{"compound": "SrY3Zn2", "space_group": "P4/mmm, No. 123", "method": "r2SCAN", "ρ_ab (phonon-limited, 300 K) [micro-ohm cm]": 76.19, "ρ_ph(300 K) along c [micro-ohm cm]": 183.8, "total EPC strength λ": 0.778, "electron mean free path at 300 K [nm]": 1.835}
{"compound": "CuMnAs", "space_group": "P4/nmm, No. 129", "system": "-3% (001) biaxial strain", "method": "HSE12", "remark": "not the ground state; doubtful: it relaxed to a cell whose proportions differ from the given one's by over 8%", "N(E) within ~0.2 eV of E_F [states/eV per atom]": 0.134, "spin polarisation near the Fermi level [%]": -7.92, "largest on-site spin moment [μB]": 4.580, "E_strained − E_unstrained [meV per atom]": 12.45, "half-trace of the in-plane stress tensor (compression negative) [GPa]": -4.269, "expt.": "CuMnAs (tetragonal Cu2Sb type, P4/nmm): ordered moment = 3.6 μB (film, for Mn, 300 K, neutron diffraction)"}